According to GGA-PBEsol, w-boron nitride (space group P63mc) has a volume of 5.9 Å³/atom. As measured, BN (F-43m) has a volume of 5.91 Å³/atom (diffraction). At the PBE+D3(BJ) level, wurtzite aluminum nitride (space group P63mc) (biaxially strained by -0.5% in the (10-10) plane) shows a volume of 10.3 Å³/atom. When unstrained AlN (P63mc) is measured, the volume is 10.43 Å³/atom (diffraction). At the PET-OMat-S (machine-learned potential) level, InAlP2 (space group P-4m2) (uniaxial [110] strain of -1.6%) shows a volume of 23.3 Å³/atom. According to r²SCAN, SrZn2Sb2 (space group P-3m1) has a volume of 27.3 Å³/atom. Measurements on it find a volume of 27.06 Å³/atom (diffraction). At the optB86b-vdW level, hcp silver (relaxed from hcp) shows a volume of 17.2 Å³/atom. Experiment gives it a volume of 17.81 Å³/atom (diffraction). At the rSCAN level, B2AsBi (space group P-4m2) shows a volume of 17.0 Å³/atom. At the PET-OMAD-S (machine-learned potential) level, β-strontium cyanamide (biaxially strained by -1.6% in the (0001) plane) shows a volume of 16.5 Å³/atom. As measured, unstrained SrCN2 (R-3m) has a volume of 17.12 Å³/atom (293 K, diffraction). According to GGA-PBEsol, zinc-blende ZnS (space group F-43m) has a volume of 19.2 Å³/atom. Experimentally, it has a volume of 19.09 Å³/atom (diffraction). According to r²SCAN, Sr2PdSe3 (space group Immm) has a volume of 27.2 Å³/atom. According to PET-OMAD-S (machine-learned potential), L21 ZrNi2In has a volume of 15.1 Å³/atom. At the GGA-PBEsol level, Al2PN (space group R3m) shows a volume of 15.0 Å³/atom. According to LDA, alpha-nickel(II) sulfide (space group P63/mmc) has a volume of 12.5 Å³/atom. In experiments on NiS (P63/mmc), the volume is 13.71 Å³/atom (300 K, diffraction). At the PET-OMAD-S (machine-learned potential) level, aluminum (space group Fm-3m) (biaxially strained by +0.5% in the (110) plane) shows a volume of 16.3 Å³/atom. In the lab, unstrained Al (Fm-3m) shows a volume of 16.60 Å³/atom (diffraction). At the LDA level, antifluorite Rb2S (space group Fm-3m) shows a volume of 35.6 Å³/atom. In experiments on it, the volume is 37.31 Å³/atom (diffraction). At the GGA-PBEsol level, Pt2Ga3 (space group P-3m1) (biaxially strained by +0.75% in the (0001) plane) shows a volume of 16.4 Å³/atom. In the lab, unstrained Pt2Ga3 (P-3m1) shows a volume of 15.95 Å³/atom (diffraction). According to PET-OMAD-S (machine-learned potential), Hf2TaC3 (space group P-3m1) has a volume of 11.7 Å³/atom. At the GGA-PBEsol level, palladium ditelluride (space group P-3m1) (biaxially strained by -0.8% in the (0001) plane) shows a volume of 23.7 Å³/atom. Measurements on unstrained PdTe2 (P-3m1) find a volume of 23.90 Å³/atom (113 K, diffraction). At the GFN1-xTB (tight binding) level, Al2PAs (space group P-4m2) (biaxially strained by +4.5% in the (001) plane) shows a volume of 22.2 Å³/atom. According to GGA-PBEsol, RuIrSi2 (space group P4/mmm) has a volume of 12.8 Å³/atom. At the GGA-PBEsol level, rock salt magnesium selenide (space group Fm-3m) shows a volume of 20.2 Å³/atom. At the GGA-PBEsol level, body-centered cubic niobium shows a volume of 17.4 Å³/atom. Experiment gives it a volume of 18.07 Å³/atom (diffraction). According to PET-OMAD-S (machine-learned potential), calcium hexaboride (space group Pm-3m) has a volume of 10.0 Å³/atom. Measurements on it find a volume of 10.21 Å³/atom (diffraction). According to PET-OMat-S (machine-learned potential), NiAgAl (space group I4mm) has a volume of 14.1 Å³/atom. At the GGA-PBE level, L12 Ni3Ge (space group Pm-3m) (under 12 GPa) shows a volume of 10.8 Å³/atom.